First-principles data

Formula & Space group & Case & measured & Theory & Remark & Result \\
\hline
GeBi2Sb2Te7 & P3m1 & - & - & LDA & doubtful: the gap is so narrow that the bands may be inverted & harmonic mean of the directional hole effective masses 0.059 m_0 \\
ordered Si0.5Ge0.5 & Pmma & (100) in-plane biaxial strain of -1.2% & - & PBEsol & - & average volume per atom 21 Å³/atom \\
LuFe2O4 & R-3m & FM & - & PBEsol & - & electronic DOS in a window of about ±0.2 eV centered on the Fermi energy 0.503 states/eV per atom; electron spin polarization in an energy window around EF -90.12 %; maximum spin magnetic moment on a single atom 3.502 μ_B \\
In3GaN4 & Pm & +1% biaxial strain in the (001) plane & - & PBEsol+D3(BJ) & - & average volume per atom 15 Å³/atom \\
SnPbSi2Ge4 & I-4 & (001) in-plane biaxial strain of +2% & - & PBEsol & - & strain energy Es 5.719 meV atom⁻¹; mean in-plane stress σ∥ (positive = tensile) 1.842 GPa \\
ordered Mg0.5Cd0.5PbO2 & Pm & - & - & r2SCAN & - & ΔHf -1.6 eV atom⁻¹ \\
rutile titanium dioxide & - & uniaxial strain ∥ [001]: -1% & unstrained TiO2 (P42/mnm): volume = 10.38 Å³/atom (diffraction) & MACE-MPA-0 (machine-learned potential) & - & average volume per atom 11 Å³/atom \\
Pb2SeSO6 & Pm & - & - & HSE06@PBE & - & theoretical direct gap Eg,dir 4.128 eV \\
ordered Hf0.25Zr0.25Ti0.5O2 & C2/m & (100) in-plane biaxial strain of -0.5% & - & PBEsol & - & harmonic mean of the directional hole effective masses 2.066 m_0; strain energy Es 0.621 meV atom⁻¹; mean in-plane stress σ∥ (positive = tensile) -1.482 GPa \\
Sc2LuAlO6 & P-6m2 & - & - & PBEsol & without LO-TO splitting & top zone-centre optical mode 791 cm^-1 \\
ordered Ge0.7Si0.3 & R3m & uniaxial strain ∥ [11-20]: -1% & - & PBEsol & - & strain energy Es 0.936 meV atom⁻¹; applied uniaxial stress (σ > 0 for tension) -1.343 GPa \\
LuTiAl2O6 & P4/mmm & - & - & MACE-MPA-0 (machine-learned potential) & - & wavenumber of the lowest-lying optical phonon at the Brillouin zone centre (negative if imaginary) -282.7 cm^-1 \\
IrAg2NiAl4 & Pmm2 & - & - & PBEsol & - & electronic DOS in a window of about ±0.2 eV centered on the Fermi energy 0.320 states/eV per atom \\
LaCuSTe & P21/c & +1.5% biaxial strain in the (010) plane & - & PBEsol & - & harmonic mean of the directional hole effective masses 0.307 m_0; strain energy Es 3.530 meV atom⁻¹; mean in-plane stress σ∥ (positive = tensile) 1.708 GPa \\
Sr2BiTaO6 & Pmm2 & pressure: 4 GPa & - & HSE06 & - & theoretical band gap 2.7 eV \\
TiWCo4 & F-43m & -2% uniaxial strain along [110] & - & PBE & - & average volume per atom 12 Å³/atom \\